RbKCdTe (space group F-43m); r2SCAN meta-GGA; formation energy per atom: -0.72 eV per atom
TlAgSe (space group P4/nmm); TPSS (remark: doubtful: it includes the strain energy of another functional's geometry); formation energy per atom: -0.24 eV per atom [expt.: TlAgSe (Pnma): formation enthalpy = -74.3 kJ/mol, or -0.2567 eV/atom (298 K, EMF)]
Fe2NiB2 (space group P4/mbm); SevenNet-0 (machine-learned potential); formation energy per atom: -0.34 eV per atom
Cu2SnO2Te (space group Imm2); DFT (PBEsol) (remark: doubtful: it relaxed to a cell whose proportions differ from the given one's by over 8%); formation energy per atom: -0.37 eV per atom
Ta6CN5 (space group Amm2); PET-MAD-S 1.6 (machine-learned potential); formation energy per atom: -1.15 eV per atom
Ga2AlNAs2 (space group P3m1); r2SCAN meta-GGA; formation energy per atom: -0.30 eV per atom
PbCdS2 (space group I-42d); DFT (PBEsol); formation energy per atom: -0.43 eV per atom
Sc2PbZrO6 (space group R3); DFT-LDA (remark: doubtful: it includes the strain energy of another functional's geometry); formation energy per atom: -3.30 eV per atom
Ti4W5 (space group I4/mmm); MACE-MPA-0 (machine-learned potential); formation energy per atom: -0.02 eV per atom
ordered Cd0.125Mg0.875S0.75Se0.25 (space group P3m1); DFT-LDA (remark: doubtful: it includes the strain energy of another functional's geometry); formation energy per atom: -1.35 eV per atom
Be2C3 (space group Pnnm); RPA@r²SCAN; formation energy per atom: 0.26 eV per atom
NbW3S4Te4 (space group Pm); PET-OMat-S (machine-learned potential) (remark: doubtful: it includes the strain energy of another functional's geometry); formation energy per atom: -0.49 eV per atom
NbTeSe (space group P-3m1); vdW-DF (remark: doubtful: it includes the strain energy of another functional's geometry); formation energy per atom: -0.52 eV per atom
C6Cl2N2S4 (space group P21/c); DFT-LDA (remark: doubtful: it includes the strain energy of another functional's geometry); formation energy per atom: 0.06 eV per atom
Zr2VS4Te2 (space group Cm); r²SCAN+D3(BJ); formation energy per atom: -1.32 eV per atom
C18H14O2S2 (space group P-1); r²SCAN+D3(BJ); formation energy per atom: -0.09 eV per atom
TaIr3 (space group Pmmn); HSE06 hybrid DFT; formation energy per atom: -0.73 eV per atom
CuZn2P2O8 (space group P-1); GAM (remark: doubtful: it includes the strain energy of another functional's geometry); formation energy per atom: -1.65 eV per atom
NbMo3Se6Te2 (space group P3m1); mBEEF (remark: doubtful: it includes the strain energy of another functional's geometry); formation energy per atom: -0.53 eV per atom
C6H14Cl4CoAs2 (space group P2_1/c); SCAN+rVV10 (remark: doubtful: it includes the strain energy of another functional's geometry); formation energy per atom: -0.29 eV per atom
CsRbReO4 (space group I-4); DFT-LDA; formation energy per atom: -1.97 eV per atom
NaPbHfNbO6 (space group F-43m); SevenNet-l3i5+D3(BJ) (machine-learned potential); formation energy per atom: -2.51 eV per atom
Zr3Bi2As (space group Cmcm); PET-OMAD-S (machine-learned potential); formation energy per atom: -0.70 eV per atom
CaCu (space group P63/mmc); HSE06 hybrid DFT; formation energy per atom: -0.09 eV per atom
In3Ga4P4As3 (space group R3m); r2SCAN meta-GGA; formation energy per atom: -0.40 eV per atom
GaVSe4 (space group Pnc2); HSE06 hybrid DFT; formation energy per atom: -0.41 eV per atom
K2CdSi (space group Cmcm); SevenNet-0 (machine-learned potential); formation energy per atom: -0.01 eV per atom
ordered ZrI2.5Br0.5 (space group Amm2); HSE06+D3(BJ); formation energy per atom: -1.50 eV per atom
TiSn2NbTe8 (space group P3m1); rVV10; formation energy per atom: -0.25 eV per atom
HgMn3Se3Te (space group P3m1); r2SCAN meta-GGA (remark: not the ground state); formation energy per atom: -0.68 eV per atom
CsNaTlBi (space group R3m); DFT (PBEsol); formation energy per atom: -0.29 eV per atom
MgHfBi (space group P4/nmm); DFT (PBEsol); formation energy per atom: -0.29 eV per atom